First-principles data

PbGeTi$_{2}$O$_{6}$ in No. 107 by HSE03 → calculated band gap 2.76 eV
vanadium chloride (VCl$_{2}$) in No. 12, under biaxial strain of +2.25% in the (001) plane by PBE+rVV10L → largest spin moment on one atom 2.494 μB
TiTaSiGe in Pmmm by r2SCAN → lattice constant a 3.599 Å, lattice constant b 4.647 Å, lattice constant c 7.518 Å, density 8.702 g/cm³, mean distance to the nearest neighbour 2.588 Å, shortest distance from Ta to its first shell of neighbours 2.628 Å
cubic TaC by PBE → volume 11.2 Å³ per atom [observed: volume = 11.04 Å³/atom (diffraction)]
Sr$_{2}$Cl$_{2}$BrI in No. 160 by PBEsol → mean electron mass 0.35 electron masses
D022 TiAl$_{3}$ by r2SCAN → density of states within about 0.2 eV of the Fermi level 0.408 states/eV per atom, mean Fermi velocity 4.967 10⁵ m/s, shear modulus (Hill average) 96.90 GPa, Young's modulus (Hill average) 227.2 GPa, elastic constant C11 209.4 GPa, elastic constant C12 92.05 GPa [observed: shear modulus = 93 GPa (tI8, polycrystal, average of single-crystal constants), Young's modulus = 220 GPa (nanoindentation), C11 = 217.7 GPa (tetragonal, single crystal), C12 = 57.7 GPa (tetragonal, single crystal)]
tungsten telluride (WTe$_{2}$), atomically thin sheet, uniaxially strained in-plane by -0.8%, normal to a shortest lattice vector by Stillinger-Weber (force field) (remark: without LO-TO splitting) → top optical phonon 264 cm⁻¹
SrAs$_{2}$O$_{6}$ in No. 162 by PBE → mean electron mass 0.46 electron masses
Fe8PtNi3 in P-3m1 by PBEsol → lattice constant a 2.544 Å, lattice constant c 24.83 Å, density 9.757 g/cm³, mean distance to the nearest neighbour 2.494 Å
monoclinic InGaAl2AsSb3 in Pm, #6 by r2SCAN → volume 28.9 Å³ per atom
CrGeTe$_{2}$ in No. 58, under biaxial strain of +1.6% in the (001) plane by PET-OMat-S (machine-learned potential) → volume 26.3 Å³ per atom
Mg$_{2}$GeO$_{4}$ in No. 164, +0.8% axial strain in the [11$\bar{2}$0] direction by PET-MAD-S 1.6+D3(BJ) (machine-learned potential) → volume 10.9 Å³ per atom [observed: unstrained Mg2GeO4 (Fd-3m): volume = 10.01 Å³/atom (diffraction)]
Nb$_{4}$CN$_{3}$ in No. 166 by PET-OMAD-S (machine-learned potential) → elastic constant C44 184.8 GPa
lithium bismuth sulfide (LiBiS$_{2}$) in No. 123, under biaxial strain of +1.5% in the (001) plane by PBE → energy relative to the unstrained cell 3.798 meV/atom, mean in-plane stress, positive in tension 1.888 GPa
cubic ReO$_{3}$, starting from the Im-3 phase by LDA → density of states within about 0.4 eV of the Fermi level 0.227 states/eV per atom, energy relative to the Pm-3m structure -9.69 meV/atom
bismuth ruthenium oxide (BiRuO$_{3}$) in No. 161, under biaxial strain of -3% in the (0001) plane by PBEsol → volume 11.6 Å³ per atom
scandium gallium oxide (ScGaO$_{3}$) in No. 155, under biaxial strain of -2.4% in the (0001) plane by PBE → strain normal to the (0001) plane 2.083 %
sodium lithium iron arsenide (NaLiFe$_{2}$As$_{2}$) in No. 99 by MACE-MPA-0 (machine-learned potential) → shear modulus (Hill average) 34.14 GPa, Young's modulus (Hill average) 87.78 GPa, elastic constant C11 105.3 GPa, elastic constant C12 45.01 GPa, elastic constant C13 49.60 GPa, elastic constant C33 116.8 GPa
barium strontium oxide (BaSrO$_{2}$) in No. 74, C2/m ordering by LDA → energy relative to the R-3m order 17.82 meV/atom
γ-CuBr by PET-OMat-S (machine-learned potential) → bulk modulus 45 GPa [observed: bulk modulus = 38.7 GPa]
chalcopyrite MgSiN2 in I-42d, -1% uniaxial strain along [001] by PBEsol → mean transverse strain 0.383 %
In6PNAs4 in Pmm2, -1.2% biaxial strain in the (001) plane by PBE → energy relative to the unstrained cell 1.865 meV/atom, mean in-plane stress, positive in tension -0.942 GPa
MnRu in Pm-3m by WC (remark: doubtful) → density of states within about 0.2 eV of the Fermi level 0.640 states/eV per atom, mean Fermi velocity 4.962 10⁵ m/s
TiSiO$_{4}$ in No. 216 by PBE → energy of formation -2.92 eV per atom
Pb3ZnS4 in R-3m by PET-MAD-S 1.6 (machine-learned potential) (remark: without LO-TO splitting) → top optical phonon 264 cm⁻¹
Cu in No. 225 by WC → density of states within about 0.2 eV of the Fermi level 0.308 states/eV per atom, mean Fermi velocity 10.74 10⁵ m/s
Ta$_{2}$Nb$_{2}$TiMoN$_{6}$ in No. 174 by SevenNet-0 (machine-learned potential) → shear modulus (Hill average) 56.16 GPa, Young's modulus (Hill average) 157.0 GPa, elastic constant C11 288.0 GPa, elastic constant C12 230.8 GPa, elastic constant C13 219.0 GPa, elastic constant C33 424.2 GPa
lithium fluoride (Li$_{2}$F) in No. 164, lattice fixed to that of Ag$_{2}$F by PBEsol → density of states within about 0.2 eV of the Fermi level 0.136 states/eV per atom, elastic constant C11 59.62 GPa, elastic constant C12 15.11 GPa, elastic constant C13 -13.21 GPa, elastic constant C33 41.69 GPa, elastic constant C44 -1.07 GPa
BAlSb2 in P-4m2, +2.4% uniaxial strain along [110], other dimensions held by MACE-MPA-0 (machine-learned potential) → lowest optical phonon at the zone centre (negative if imaginary) 81.73 cm⁻¹
LiNbCl6 in R-3 by PBE → elastic constant C13 8.93 GPa, elastic constant C33 34.22 GPa, elastic constant C44 9.88 GPa, Poisson's ratio (Hill average) 0.224, longitudinal speed of sound in a polycrystal 3.183 km/s, transverse speed of sound in a polycrystal 1.897 km/s
Ge$_{3}$Si$_{5}$C$_{5}$Sn$_{3}$ in No. 156 by rev-vdW-DF2 → energy of formation 0.40 eV per atom
L11 PtCo in No. 166 by PBEsol (remark: not the ground state) → net moment 0.00 μB per atom [observed: PtCo (P4/mmm): saturation moment per atom = 1.2 μB (magnetization)]